Simulation summary

| Crystal | Space group | Case | Method | Remark | Result | observed |
|---|---|---|---|---|---|---|
| unsupported (110) nanosheet of 2 cation layers taken from the Pbcn polymorph of TiO₂ (isostructural with α-PbO₂) | - | indexed on a 4.5 × 5.5 × 4.9 Å cell, bare | PBEsol on r²SCAN+rVV10 geometries | not checked against measurements | surface energy per unit area (mean of both faces) 0.87 J/m^2; magnitude of the vacuum-level offset between the two faces 0.00 eV | - |
| a free-standing (101) film of 8 cation layers cut from polar orthorhombic (Pca21) ZrO2 | - | polar axis c, with 3 H2O taken up on each face and 1 × (H⁺ taken off on the positive face and H⁺ added on the negative face) per 37 Å² cell | PBEsol on r²SCAN+rVV10 geometries | not checked against measurements | surface energy per unit area (mean of both faces, relative to the crystal and free H2O at 0 K) -0.19 J/m^2; E_rel w.r.t. monoclinic P21/c bulk and H₂O(g) at 0 K -1.9 meV per cation; ΔE_bulk of the parent phase relative to the m-phase (P21/c) 52.3 meV per cation; ΔE per cell for H₂O uptake by the bare film (ΔE < 0 is favorable) -9.124 eV | - |
| free-standing Hf₀.₅Zr₀.₅O₂ slab (parent phase: tetragonal P42/nmc, orientation: (112), cation layers: 8) | - | indexed on a 3.6 × 3.6 × 5.2 Å cell, Hf and Zr in alternate planes, at +1.5% biaxial strain, bare | r²SCAN on r²SCAN+rVV10 geometries | not checked against measurements; it may have no barrier to the lower form; only metastable | surface energy per unit area (mean of both faces, relative to the equally strained crystal) 1.73 J/m^2; relative energy (unstrained monoclinic P21/c bulk taken as zero) 633.1 meV per cation; magnitude of the vacuum-level offset between the two faces 0.00 eV | - |
| substrate-free HfO₂ film 7 cation layers thick, cut parallel to the (210) plane of the antipolar Pbca crystal | - | indexed on a 10.0 × 5.2 × 5.0 Å cell, bare | PBEsol on r²SCAN+rVV10 geometries | not checked against measurements | surface energy per unit area (mean of both faces) 1.77 J/m^2; energy with respect to the bulk monoclinic (P21/c) phase 616.1 meV per cation; ΔE_bulk of the parent phase relative to the m-phase (P21/c) 42.3 meV per cation; magnitude of the vacuum-level offset between the two faces 0.12 eV | - |
| Ni2Si | Pnma | (110) surface, outer planes as cut: Si/Ni/Ni/Ni at depths of 0.0/0.1/0.5/0.8 Å, axes: 5.0 × 3.7 × 7.0 Å | optB88-vdW//rev-vdW-DF2 | not checked against measurements | surface energy per unit area 2.04 J/m^2 | - |
| free-standing β-Ga₂O₃ (100) slab (C2/m phase) with 6 cation layers | - | indexed on a 12.2 × 3.0 × 5.8 Å cell, bare | one-shot HSE06 on r²SCAN+rVV10 orbitals and geometries | not checked against measurements | surface energy per unit area (mean of both faces) 0.54 J/m^2; energy relative to the bulk β (C2/m) phase 98.9 meV per cation | - |
| a free-standing (001) film of 3 cation layers cut from α-PbO2-type (Pbcn) GeO2 | - | indexed on a 4.3 × 5.3 × 4.8 Å cell, bare | one-shot HSE06 on r²SCAN+rVV10 orbitals and geometries | not checked against measurements; it may have no barrier to the lower form; only metastable | surface energy per unit area (mean of both faces) 1.39 J/m^2; formation energy from the bulk rutile polymorph (P42/mnm) 778.0 meV per cation | - |
| free-standing rutile (P42/mnm) SnO₂(001) slab with 3 cation layers | - | bare | one-shot HSE06 on r²SCAN+rVV10 orbitals and geometries | not checked against measurements | surface energy per unit area (mean of both faces) 2.23 J/m^2; formation energy from the bulk rutile polymorph (P42/mnm) 2091.8 meV per cation | - |
| a free-standing (111) film of 6 cation layers cut from cubic (fluorite, Fm-3m) CeO2 | - | bare | r²SCAN on r²SCAN+rVV10 geometries | not checked against measurements | surface energy per unit area (mean of both faces) 0.84 J/m^2; energy relative to the bulk cubic (fluorite, Fm-3m) phase 223.6 meV per cation; magnitude of the vacuum-level offset between the two faces 0.00 eV | - |
| free-standing α-Al₂O₃(10-10) slab (corundum, R-3c) with 9 cation layers | - | indexed on a 4.8 × 4.8 × 13.0 Å cell, bare | one-shot HSE06 on r²SCAN+rVV10 orbitals and geometries | not checked against measurements | surface energy per unit area (mean of both faces) 2.23 J/m^2; energy relative to the bulk α (corundum, R-3c) phase 475.7 meV per cation | - |
| cubic Mo (molybdenum) | Im-3m, cubic | (310) surface, unreconstructed, vicinal to (110) | LDA on rescaled PBEsol geometries | not checked against measurements | surface energy per unit area 3.58 J/m^2 | Mo (Im-3m): mean surface energy = 3 J/m² |
| Rh | Fm-3m | (112) surface, unreconstructed, vicinal to (111) | RPBE on rescaled PBEsol geometries | not checked against measurements | surface energy per unit area 2.12 J/m^2 | - |
| cubic Cu (copper) | Fm-3m, cubic | (221) surface, unreconstructed, vicinal to (111) | PBEsol | not checked against measurements | surface energy per unit area 1.81 J/m^2 | Cu (Fm-3m): mean surface energy = 1.72 J/m² (at melting point) |